According to r²SCAN shifted to the HSE06 gap, SrGe(PO4)2 [C2/m] has a zero-frequency electronic refractive index of 1.65, an electronic contribution to the dielectric constant of 2.74, a refractive index at 589 nm of 1.67, a static electronic birefringence of 0.035, an optical anisotropy Δn (589 nm) of 0.037 and an Abbe number Vd of 76. At the r²SCAN+rVV10 shifted to the HSE06 gap level, triclinic CeCaLi2Br8 [P-1] shows a zero-frequency electronic refractive index of 1.90, an electronic contribution to the dielectric constant of 3.61, a refractive index at 589 nm of 2.04, a static electronic birefringence of 0.097, an optical anisotropy Δn (589 nm) of 0.151 and a direct absorption edge (α = 1 μm⁻¹) of 2.41 eV. At the r²SCAN shifted to the HSE06 gap level, rhombohedral Ga12Bi2Sr6O27 [R3] shows a zero-frequency electronic refractive index of 1.82, an electronic contribution to the dielectric constant of 3.32, a refractive index at 589 nm of 1.86, a static electronic birefringence of 0.012, an optical anisotropy Δn (589 nm) of 0.012 and an Abbe number Vd of 32. According to r²SCAN+rVV10 shifted to the HSE06 gap, monoclinic AgRbCsAs [P2_1/m] has a zero-frequency electronic refractive index of 2.56, an electronic contribution to the dielectric constant of 6.55, a refractive index at 589 nm of 3.19, a static electronic birefringence of 0.328, an optical anisotropy Δn (589 nm) of 0.972 and a direct absorption edge (α = 1 μm⁻¹) of 1.89 eV. According to r²SCAN shifted to the HSE06 gap, YF3 [Pm-3m] has a zero-frequency electronic refractive index of 1.36, an electronic contribution to the dielectric constant of 1.86, a refractive index at 589 nm of 1.37, an Abbe number Vd of 90, a direct absorption edge (α = 1 μm⁻¹) of 9.70 eV and a calculated absorption edge offset above Eg of 0.44 eV. Experiment gives YF3 (Pnma) a refractive index of 1.46 (at 2500 nm) and an electronic permittivity of 2.289 (along a, 295 K, polarized infrared reflectance). According to r²SCAN shifted to the HSE06 gap, orthorhombic Ga2CaSe2S2 [Cccm] has a zero-frequency electronic refractive index of 2.37, an electronic contribution to the dielectric constant of 5.60, a refractive index at 589 nm of 2.48, a static electronic birefringence of 0.232, an optical anisotropy Δn (589 nm) of 0.274 and an Abbe number Vd of 16. According to r²SCAN+U shifted to the HSE06 gap, rhombohedral Ce2SF4 [R-3m] has a zero-frequency electronic refractive index of 1.87, an electronic contribution to the dielectric constant of 3.49, a refractive index at 589 nm of 1.90, a static electronic birefringence of 0.008, an optical anisotropy Δn (589 nm) of 0.008 and an Abbe number Vd of 41. According to r²SCAN+rVV10 shifted to the HSE06 gap, triclinic C20H20N2O8 [P-1] has a zero-frequency electronic refractive index of 1.71, an electronic contribution to the dielectric constant of 2.92, a refractive index at 589 nm of 1.74, a static electronic birefringence of 0.427, an optical anisotropy Δn (589 nm) of 0.470 and an Abbe number Vd of 28. At the r²SCAN shifted to the HSE06 gap level, Cd2Zn2SF6 [Fd-3m] shows a zero-frequency electronic refractive index of 1.72, an electronic contribution to the dielectric constant of 2.94, a refractive index at 589 nm of 1.74, an Abbe number Vd of 47, a direct absorption edge (α = 1 μm⁻¹) of 6.21 eV and a calculated absorption edge offset above Eg of 1.26 eV. At the r²SCAN+rVV10 shifted to the HSE06 gap level, monoclinic N2H5BF4 [C2/c] shows a zero-frequency electronic refractive index of 1.43, an electronic contribution to the dielectric constant of 2.04, a refractive index at 589 nm of 1.43, a static electronic birefringence of 0.004, an optical anisotropy Δn (589 nm) of 0.005 and an Abbe number Vd of 120. At the r²SCAN+rVV10 shifted to the HSE06 gap level, trigonal ErRbGeBr6 [P312] shows a zero-frequency electronic refractive index of 1.91, an electronic contribution to the dielectric constant of 3.66, a refractive index at 589 nm of 1.98, a static electronic birefringence of 0.045, an optical anisotropy Δn (589 nm) of 0.058 and an Abbe number Vd of 18. At the r²SCAN shifted to the HSE06 gap with spin–orbit coupling level, monoclinic C8H20Cl4N2Pb [P2_1/c] shows a zero-frequency electronic refractive index of 1.75, an electronic contribution to the dielectric constant of 3.06, a refractive index at 589 nm of 1.80, a static electronic birefringence of 0.031, an optical anisotropy Δn (589 nm) of 0.046 and an Abbe number Vd of 17.